Calculated properties

HSE run on LaPt in P6₃/mmc finished: formation enthalpy = -1.25 eV/atom; vs experimental value: LaPt (Cmcm): formation enthalpy = -199 kJ/mol, or -1.03 eV/atom (298 K, high temperature calorimetry)
rVV10 run on Sn3PtS6Se2 in P3m1, +2.4% uniaxial strain along [11-20], other dimensions held finished: lowest zone-centre optic mode frequency (negative when imaginary) = 14.61 cm^-1
LDA run on CdPb3Se2STe in Cm finished: electron effective mass = 0.21 m_0
r²SCAN run on TaFePtPd in I4̄m2, biaxially strained by -1% in the (001) plane finished: magnetization M = 0.53 Bohr magnetons per atom
r²SCAN run on PbB₂ZrO₆ in R3̄ finished: average high-frequency dielectric constant = 3.958, directionally averaged long-wavelength refractive index = 1.989, signed birefringence (n_ε − n_ω) = -0.101
GGA-PBEsol run on NaVI₃ in P6₃/mmc (remark: not the ground state) finished: maximum local spin moment = 2.678 μ_B
Stillinger-Weber (force field) run on HgTe in F4̄3m, uniaxial [110] strain of -1% finished: volume = 33.6 Å³ per atom; vs experimental value: unstrained HgTe (F-43m): volume = 34.01 Å³/atom (diffraction)
HSE run on AlAs in P4₂/mnm finished: volume = 24.1 Å³ per atom; vs experimental value: AlAs (F-43m): volume = 22.67 Å³/atom (diffraction)
HSE run on LiCuGa₂Se₄ in I4̄, uniaxial [110] strain of -0.75% finished: theoretical E_g^dir = 2.131 eV
r²SCAN run on In2Ga2N3Sb in Amm2 (remark: without LO-TO splitting) finished: highest optical phonon frequency at Γ = 542 cm^-1
GGA-PBEsol run on Ba2Ag2SO3 in Fmmm (remark: doubtful: the cell and its end members may not have kept one structure) finished: energy of mixing ΔE_mix (reference states: BaAgO₂ and BaAgS₂, both in space group P4/mmm) = 124.6 meV atom⁻¹
PET-OMat-S (machine-learned potential) run on CaCuIn₂ in Cmcm, at 0.5 GPa (remark: without LO-TO splitting) finished: highest optical phonon frequency at Γ = 175 cm^-1
r²SCAN+D4 run on BeCd₃S₃Se in P3m1, at 1 GPa (remark: without LO-TO splitting) finished: highest optical phonon frequency at Γ = 551 cm^-1
r²SCAN run on Co₂RhNi₃Mg₆ in Immm finished: cell parameter a = 4.265 Å, length of lattice vector b = 6.033 Å, unit cell dimension c = 12.80 Å, crystal density = 5.473 g/cc, mean nearest-neighbour distance = 2.596 Å, shortest Mg–neighbor distance in the first coordination shell = 2.588 Å
r²SCAN+rVV10 run on MgYCu₄ in F4̄3m finished: volume = 15.2 Å³ per atom
r²SCAN run on In₂LuAlSe₅S in P1 finished: theoretical energy band gap = 1.31 eV
PBEsol+SOC run on PtCoO₂ delafossite finished: average DOS within approximately ±0.2 eV of the Fermi level = 0.196 states/eV per atom
r²SCAN+D3(BJ)+SOC run on ordered Ba₀.₅Sr₀.₅Al₂ in Imm2 finished: volume = 25.7 Å³ per atom
LDA+U+SOC run on GdScO₂ in R3̄m, at 12 GPa finished: magnetization M = 1.74 Bohr magnetons per atom
GGA-PBEsol run on Pd4AuCuSn2 in Amm2 finished: volume = 15.8 Å³ per atom
r²SCAN+D3(BJ)-ATM run on GaAsO₃ in R3m finished: hole effective mass m_h* harmonically averaged over directions = 1.604 m_0
GGA-PBEsol run on Au₃Zn₂Al in Cmmm, at 5 GPa finished: volume = 15.0 Å³ per atom
r²SCAN run on ordered Cu₂Al₀.₅Ga₀.₅S₃ in Cm, biaxially strained by -1.2% in the (001) plane finished: average DOS within approximately ±0.4 eV of the Fermi level = 0.504 states/eV per atom, E(ε) − E(0) = 2.603 meV atom⁻¹, average in-plane stress (tensile positive) = -1.907 GPa
HSE06+D3(BJ) run on ordered In₀.₅Ga₀.₅At₃ in C2 finished: formation enthalpy = -0.64 eV/atom
r²SCAN+D3(BJ)-ATM run on YLuH₄ in P4/nmm, superlattice, 2/2 stacking finished: formation enthalpy = -0.81 eV/atom
WC run on Ti₃NiCu₈ in P3̄m1 finished: average DOS within approximately ±0.4 eV of the Fermi level = 0.717 states/eV per atom
PBEsol+DMFT run on Mo₅NbRh₂ in P4̄m2 finished: largest screened d-shell local moment in the paramagnetic phase = 0.162 μ_B, largest instantaneous d-shell magnetic moment = 1.787 μ_B, quasiparticle mass enhancement factor m*/m_b = 1.161
HSE run on Cd₄SbAsI₂ in I4̄ finished: formation enthalpy = -0.41 eV/atom
GGA-PBEsol run on Li₂CaI₄ in C2/m finished: lowest zone-centre optic mode frequency (negative when imaginary) = 32.90 cm^-1, average high-frequency dielectric constant = 3.611, directionally averaged long-wavelength refractive index = 1.900
MS2 run on HfZr₂N₃ in P6̄m2 finished: average DOS within approximately ±0.4 eV of the Fermi level = 0.257 states/eV per atom
HSE run on TaV₂C₃ in P6̄m2 finished: average DOS within approximately ±0.4 eV of the Fermi level = 0.258 states/eV per atom, spin polarisation near the Fermi level = 10.47 %, maximum local spin moment = 0.868 μ_B
HSE run on LaPdIn₂Si in Imm2 finished: theoretical energy band gap = 0.00 eV